Computed values

BaMgTl2Cl6 in R-3, No. 148 / HSE06 (remark: doubtful) / effective mass of electrons 0.80 m₀
Ba3Cr2S6 in I4/mmm, No. 139 / r2SCAN / net spin moment 0.6 μB/atom
MgZn4S3Te2 in Imm2, No. 44 / TASK / hole effective mass (harmonic mean over directions) 0.636 m₀
NaGaTe2 in P-3m1, No. 164 / r2SCAN / atomic volume 28 Å³ per atom
TaNb2Mo5 in I4/mmm, No. 139 / PBEsol / ΔE_f -0.1 eV atom⁻¹
VRuNi2 in P4/mmm / HSE06 / density of states within about 0.2 eV of the Fermi energy 0.643 states/eV per atom / average v_F 3.480 10⁵ m/s / isotropic shear modulus μ (Hill approximation) 124.4 GPa / Young's modulus (Voigt–Reuss–Hill average) 322.5 GPa / C11 374.9 GPa / C12 245.9 GPa
Ga2Al2N3As in Cmm2, No. 35 / PBEsol / atomic volume 13 Å³ per atom
Mn3PtP in P-4m2, No. 115 / SevenNet-0 (machine-learned potential) (remark: doubtful: it relaxed to a cell whose proportions differ from the given one's by over 8%) / ΔE_f 0.2 eV atom⁻¹
Zr4AgGa in I422 / HISS / density of states within about 0.2 eV of the Fermi energy 0.710 states/eV per atom
CaPtSn2Si in I4mm, No. 107 / PET-OMat-S (machine-learned potential) / ΔE_f -0.5 eV atom⁻¹
LaPd2Ga3 in P6/mmm / PBEsol / atomic volume 18 Å³ per atom; vs experiment: volume = 18.29 Å³/atom (diffraction)
Rb6OTe2 in P-3m1, No. 164 / PBEsol / bulk modulus B_0 16 GPa
Sr2CaSSe2 in C2/c, No. 15 / PET-OMat-S (machine-learned potential) / atomic volume 29 Å³ per atom
TaW5Li4 in Cmmm, No. 65 / r2SCAN+D3(BJ) / atomic volume 15 Å³ per atom
Ta2WNb in F-43m / r2SCAN (remark: without LO-TO splitting) / top zone-centre optical mode 213 1/cm
Al3P2As in Cm, No. 8 / HSE06 (remark: doubtful) / effective mass of electrons 0.31 m₀